With PET-MAD-S 1.6 (machine-learned potential), we obtain for Cs2PbSnCl6 [#123] a bulk modulus K of 24 GPa.
Calculations on La3Sc2N5 [#12] with MACE-MPA-0+D3(BJ) (machine-learned potential) yield a bulk modulus K of 131 GPa.
Calculations on Pd [Fm-3m] with PBEsol yield a bulk modulus K of 205 GPa. As measured, Pd (Fm-3m) has a bulk modulus of 189 GPa (fcc, 293 K, adiabatic).
With PET-MAD-S 1.6 (machine-learned potential), we obtain for ZrPdSn [F-43m] a bulk modulus K of 122 GPa.
Calculations on L12 Cu3Pd [#221] with PBEsol yield a bulk modulus K of 176 GPa.
With PBE, we obtain for HgY [#221] a bulk modulus K of 66 GPa.
With PBEsol, we obtain for C15 Au2Na a bulk modulus K of 88 GPa.
With rigid-ion Morse (force field), we obtain for Sn2GeSiO8 [#12] a bulk modulus K of 253 GPa.
With PET-OMat-S (machine-learned potential), we obtain for PdCu5Sn2 [#25] a bulk modulus K of 109 GPa.
With PET-OMat-S (machine-learned potential), we obtain for Hf4In2BO [#164] a bulk modulus K of 107 GPa.
With PET-OMat-S (machine-learned potential), we obtain for Cd5HgS5Se [P31m] a bulk modulus K of 51 GPa.
Calculations on LuNiP [F-43m] with PBE+U yield a bulk modulus K of 118 GPa.
Calculations on MgZnO2 [#156] with MACE-MPA-0 (machine-learned potential) yield a bulk modulus K of 126 GPa.
With PBE, we obtain for YGa3N4 [#221] (on the lattice of ScGa3N4) (remark: doubtful) a bulk modulus K of 258 GPa.
Calculations on LiLaIn6 [#123] with PBEsol yield a bulk modulus K of 50 GPa.
With EAM (force field), we obtain for fcc Cu a bulk modulus K of 139 GPa. Experimentally, it has a bulk modulus of 140 GPa (293 K, soft).
Calculations on Rb2PbCl6 [#225] with r²SCAN yield a bulk modulus K of 14 GPa.
Calculations on In2Ge4O11 [#2] with MACE-MPA-0+D3(BJ) (machine-learned potential) yield a bulk modulus K of 42 GPa.
With PBEsol, we obtain for Mg6TeSO12 [#148] a bulk modulus K of 139 GPa.
Calculations on Nb [Im-3m] with PBEsol yield a bulk modulus K of 184 GPa. Experiment gives Nb (Im-3m) a bulk modulus of 170.3 GPa (bcc).
Calculations on cubic perovskite PbCrO3 (on the lattice of PbTiO3) with PET-OMat-S (machine-learned potential) yield a bulk modulus K of 111 GPa. In experiments on unstrained PbCrO3 (Pm-3m), the bulk modulus is 60 GPa (powder, 300 K, synchrotron X-ray diffraction in a diamond-anvil cell with neon).
Calculations on TaCoTi [#156] with MACE-MPA-0 (machine-learned potential) yield a bulk modulus K of 150 GPa.
Calculations on NbTa3 [#10] with PET-OMAD-S (machine-learned potential) yield a bulk modulus K of 169 GPa.
With PBE+D3(BJ), we obtain for Bi2S3 [#166] a bulk modulus K of 38 GPa. Experimentally, Bi2S3 (Pnma) has a bulk modulus of 36.6 GPa (pressure-volume equation of state).
With PET-OMAD-S+D3(BJ) (machine-learned potential), we obtain for Sn4S3Se5 [#8] a bulk modulus K of 42 GPa.
Calculations on rock-salt ScN with r2SCAN+rVV10 yield a bulk modulus K of 217 GPa. As measured, ScN (Fm-3m) has a bulk modulus of 221 GPa (powder, synchrotron XRD in a diamond anvil cell to 53.9 GPa).
With PET-OMat-S (machine-learned potential), we obtain for body-centered cubic Rb a bulk modulus K of 4 GPa. When it is measured, the bulk modulus is 2.6 GPa (cubic, 298 K).
With SevenNet-0 (machine-learned potential), we obtain for TaRhCo2 [#123] a bulk modulus K of 223 GPa.
Calculations on Co2CuNi [#65] with MACE-MPA-0 (machine-learned potential) yield a bulk modulus K of 200 GPa.
Calculations on RuNiCu [#107] with PBEsol yield a bulk modulus K of 231 GPa.
Calculations on Sr2PbSnO6 [P4/mmm] with MACE-MPA-0 (machine-learned potential) yield a bulk modulus K of 127 GPa.
With SevenNet-0 (machine-learned potential), we obtain for In2PAs [#156] a bulk modulus K of 50 GPa.